Simulation summary

formula	symmetry	case	method	volume [Å³ per atom]	experiment
La2CoO4	Cmce	-	MACE-MPA-0 (machine-learned potential)	14.0	volume = 13.50 Å³/atom (diffraction)
monoclinic scandium aluminum nitride (Sc$_2$AlN$_3$)	Cm	-	DFT-PBEsol	12.2	-
monoclinic HgZn$_4$S$_2$Te$_3$	Cm	-	DFT-HSE06	26.2	-
rhombohedral Rb$_3$SbF$_6$	R3	under biaxial strain of +1% in the (0001) plane	DFT-r2SCAN	20.7	-
cubic tungsten silicide (WSi)	P2$_1$3	-	DFT-PBEsol	14.3	-
monoclinic titanium vanadium platinum selenide (TiVPtSe$_6$)	Cm	-	r2SCAN+D3(BJ)	21.4	-
rhombohedral B$_{13}$C$_2$	R-3m	-	HISS	7.3	-
Ca4Ni4Cd	C2/m	-	MACE-MPA-0 (machine-learned potential)	21.7	-